compound & symmetry & system & experiment & theory & remark & result \\
\hline
hexagonal SeV & P63/mmc & - & volume 16.59 Å³/atom (diffraction) & HSE & not the ground state & mean atomic volume 19.4 A^3/atom \\
LaMnSb2 & P4/nmm & on the lattice of YMnSb2 & - & r²SCAN & - & electronic DOS in a window of about ±0.2 eV centered on the Fermi energy 0.807 states/eV per atom; maximum spin magnetic moment on a single atom 3.860 μ_B \\
tetragonal CrS4Zn2 & I-42m & - & - & r2SCAN+rVV10 & - & mean atomic volume 21.7 A^3/atom \\
lithium niobate-type GeO3Zn & - & external pressure of 1.5 GPa & - & HSE & - & computed VBM–CBM gap 3.78 eV \\